Computed values

DFT (PBEsol) run on STO (SrTiO3) (No. 38) (remark: without LO-TO splitting) finished: highest zone-center phonon frequency = 544 cm-1; vs experimental value: SrTiO3 (cubic perovskite, Pm-3m): highest zone-centre phonon 544 cm⁻¹ (single crystal, 300 K, infrared ellipsometry)
HSE06@PBE run on SnZnCs6S6 (No. 8) finished: computed band gap = 3.07 eV
PET-MAD-S 1.6 (machine-learned potential) run on ordered Zr0.6Hf0.4O2 (No. 139), pressurized to 1.5 GPa finished: volume = 10.8 Å³/atom
PET-OMat-S (machine-learned potential) run on CoPtB2 (No. 119) (remark: without LO-TO splitting) finished: highest zone-center phonon frequency = 627 cm-1
DFT (PBE) run on BaCaSn2O6 (P4/mmm) finished: density = 6.074 g/cm³, mean distance to the nearest neighbour = 2.225 Å, lattice constant a = 5.829 Å, lattice constant c = 4.110 Å, mean distance from the Sn site to its 6 nearest neighbours = 2.059 Å
revPBE run on t-hafnia finished: volume = 11.6 Å³/atom; vs experimental value: HfO2 (P21/c): volume 11.53 Å³/atom (diffraction)
rev-vdW-DF2 run on YbGePBr (No. 160), with the lattice vectors of YbGePCl finished: mean distance to the nearest neighbour = 2.677 Å, mean distance from the Br site to its 3 nearest neighbours = 2.825 Å
PBE+D3(BJ) run on SbVSe4 (P-6m2), +1% biaxial strain in the (0001) plane finished: strain normal to the (0001) plane = -0.778 %
r2SCAN meta-GGA run on W3MoO12 (Cm), +2.4% uniaxial strain along [100] (remark: doubtful) finished: hole mass (harmonic mean over directions) = 1.640 m_e
DFT (PBE) run on Pd2GeSi (P21) finished: density of states within about 0.2 eV of the Fermi level = 0.304 states/eV per atom
r2SCAN meta-GGA run on Al5P2As3 (R3m), -0.5% biaxial strain in the (0001) plane finished: mean electron effective mass = 0.32 m_e
LAK run on ordered KO3I0.5Br0.5 (No. 8) finished: computed smallest direct gap = 2.897 eV
LDA (VWN) run on ordered InSe0.75S0.25 (No. 160), pressurized to 4 GPa finished: computed smallest direct gap = 0.279 eV
DFT (PBE) run on AuAgCl2 (No. 166) finished: formation energy = -0.11 eV/atom
HSE06 hybrid DFT run on Ti2PbBaO6 (No. 25) finished: computed band gap = 3.57 eV
LDA+U run on rutile titanium dioxide finished: elastic constant C33 = 496.4 GPa, elastic constant C44 = 122.5 GPa, Poisson's ratio (Hill average) = 0.303, longitudinal speed of sound in a polycrystal = 9.577 km/s, transverse speed of sound in a polycrystal = 5.091 km/s, elastic Debye temperature = 777.1 K; vs experimental value: C33 484 GPa (rutile, single crystal, 298 K, adiabatic), C44 125 GPa (rutile, single crystal, 293 K), Poisson's ratio 0.28 (rutile), longitudinal speed of sound 9.26 km/s (rutile, polycrystal, Hill average from single-crystal data), transverse speed of sound 5.14 km/s (Voigt-Reuss-Hill average of measured elastic constants), Debye temperature 760 K (rutile)
PET-OMAD-S (machine-learned potential) run on ordered TaAs0.5P0.5 (No. 44) finished: volume = 16.3 Å³/atom
PBE+D3(BJ)-ATM+SOC run on body-centered cubic silver finished: volume = 17.2 Å³/atom; vs experimental value: Ag (Fm-3m): volume 16.87 Å³/atom (diffraction)
rVV10 run on SnSO4 (Pnma), at 9 GPa finished: lowest optical phonon at the zone centre (negative if imaginary) = 39.11 cm⁻¹
DFT (PBEsol) run on ordered In0.5Ga0.5As (No. 156) (remark: without LO-TO splitting) finished: highest zone-center phonon frequency = 244 cm-1
r2SCAN meta-GGA run on Cs2SiBrI5 (No. 107) (remark: doubtful) finished: hole mass (harmonic mean over directions) = 0.883 m_e
MACE-MPA-0 (machine-learned potential) run on zirconium germanate (ZrGeO4) (No. 47) finished: volume = 11.7 Å³/atom; vs experimental value: ZrGeO4 (I41/a): volume 10.41 Å³/atom (diffraction)
revPBE run on TiIn2MnO6 (No. 187), -3% [11-20] uniaxial strain, lateral dimensions fixed finished: computed band gap = 0.00 eV
Stillinger-Weber (force field) run on ordered Cd0.2Hg0.8S (No. 160) finished: volume = 25.1 Å³/atom
DFT-LDA run on CuRu3 (No. 25) (remark: doubtful: it includes the strain energy of another functional's geometry) finished: formation energy = 0.27 eV/atom
DFT (PBE) run on Na6AsBi (No. 187) finished: lowest optical phonon at the zone centre (negative if imaginary) = 44.37 cm⁻¹
mBJ run on YSc2N3 (C2/c) finished: hole mass (harmonic mean over directions) = 0.403 m_e
DFT (PBE) run on Nb2Se3 (No. 11), uniaxial [100] strain of +1.2% finished: density of states within about 0.2 eV of the Fermi level = 0.485 states/eV per atom, energy relative to the unstrained cell = 0.711 meV/atom, uniaxial stress, positive in tension = 0.917 GPa
r2SCAN meta-GGA run on ordered In0.75Ga0.25 (No. 65) finished: density of states within about 0.2 eV of the Fermi level = 0.413 states/eV per atom
DFT (PBE) run on ordered In0.5Al0.5N (No. 156), (0001) plane strained biaxially by +1% (remark: without LO-TO splitting) finished: highest zone-center phonon frequency = 680 cm-1
DFT (PBEsol) run on Ge3C (No. 115), (110) plane strained biaxially by -2.4% finished: density of states within about 0.2 eV of the Fermi level = 0.061 states/eV per atom, mean in-plane stress, positive in tension = -5.061 GPa
r2SCAN+rVV10 run on InGaSeTe (P-3m1), -1% biaxial strain in the (0001) plane (remark: without LO-TO splitting) finished: highest zone-center phonon frequency = 260 cm-1